Computed values

* Cu2Cr3SbS8 [R-3m]: HISS highest spin moment of any atom 2.915 μ_B
* Ru2PtGa3 (101) [P4/mmm], 8.6-Å-thick slab: DFT-PBEsol specific surface energy 2.2 J/m^2
* La2Ni3IrSn4 [P-4m2], neutral vacant Sn site (Va_{Sn}) (site 1 of 3), 30-atom host supercell, chemical potentials taken from the elemental phases: DFT-HSE06 (remark: doubtful: it includes the strain energy of another functional's geometry) E_form 2.6 eV
* ScZr3In3 (0001) [P63/m], 12.2-Å-thick slab: DFT-r2SCAN specific surface energy 1.2 J/m^2
* HfZr3O8 [P-4m2], Y substituting for Zr (site 1 of 2), 8.33% Y: mBJ calculated maximum bandgap in the neighbourhood of the Fermi energy 5.064 eV, calculated electronic gap between occupied and empty levels 0.000 eV
* MgScPt [P-62m]: PET-OMat-S (machine-learned potential) formation energy from the elements -0.9 eV atom⁻¹
* Sc6Co3As2P [C2]: r²SCAN+rVV10 electronic density of states near the Fermi level (within about 0.4 eV) 0.670 states/eV per atom, formation energy referenced to the Amm2 phases of Sc2CoAs and Sc2CoP 2.455 meV per atom
* Na2TcI6 [R-3], Se-on-I substitution (Se_{I}), 1-in-24 replacement: DFT-HSE06 (remark: doubtful: the cells may be in different spin or electronic states, so their differences needn't come from the stated change) electronic density of states near the Fermi level (within about 0.4 eV) 0.389 states/eV per atom
* Ga2Al2PSb3 [Pmm2]: PET-OMat-S (machine-learned potential) formation energy from the elements -0.2 eV atom⁻¹
* WMo2CrN4 [P-6m2], (11-20) surface, 7.0 Å film: DFT-r2SCAN electronic density of states near the Fermi level (within about 0.2 eV) 0.475 states/eV per atom
* AlB2, (10-11)-oriented slab, thickness ≈ 10 Å: PBEsol+SOC electron work function 4.4 eV
* BaCdBiF (100) [P4/nmm], 6.9-Å-thick slab: GAM E_vac − E_CBM 2.7 eV
* LiDySe2 (11-20) [R-3m], 4.0-Å-thick slab: DFT-PBEsol VBM depth below vacuum 5.0 eV
* ScGeTaO6 [P42nm], (100) surface, 7.0 Å film: GAM VBM depth below vacuum 7.5 eV
* BaCaZn, (110) film, about 11 Å thick: DFT-HSE06 electron work function 2.6 eV
* PtNi8 [I4/mmm]: MEAM (force field) shear modulus (VRH average) 84.80 GPa, E_VRH 222.2 GPa, c11 314.6 GPa, c12 107.7 GPa, c13 163.9 GPa, c33 252.3 GPa
* ZnTe [P6422], Ir-on-Zn substitution (Ir_{Zn}), 1-in-12 replacement: r²SCAN+D3(BJ)-ATM (remark: doubtful) energy of substitution 2.2 eV
* Ba2BiTaO6 [R-3], Re-on-Ta substitution (Re_{Ta}), 1-in-4 replacement: r²SCAN+rVV10 energy of substitution 5.9 eV
* antiperovskite Co3InN: DFT-r2SCAN lattice constant a 3.821 angstrom; vs experiment: a = 3.854 Å (powder diffraction)
* UNi2Ge2 [I4/mmm], Y-on-U substitution (Y_{U}), 1-in-6 replacement: DFT-r2SCAN electronic density of states near the Fermi level (within about 0.4 eV) 0.725 states/eV per atom, spin polarization near E_F 2.39 %, total spin moment m_s of the cell 2.018 μ_B, highest spin moment of any atom 2.258 μ_B
* HfZr3Mo4Si4 [Pm]: SCAN+rVV10 (remark: doubtful: it includes the strain energy of another functional's geometry) formation energy referenced to the Pnma phases of HfMoSi and ZrMoSi 1.206 meV per atom
* CoPd (11-20) [P-6m2], 4.0-Å-thick slab: PET-OMat-S (machine-learned potential) specific surface energy 1.8 J/m^2
* ScZrP2 [P4/mmm]: PET-OMAD-S (machine-learned potential) lowest zone-center optical phonon frequency (negative if imaginary) 131.3 1/cm
* Cu2ZnSiSTe3 [Cm]: DD-r²SCANH calculated maximum bandgap in the neighbourhood of the Fermi energy 1.113 eV, calculated electronic gap between occupied and empty levels 1.113 eV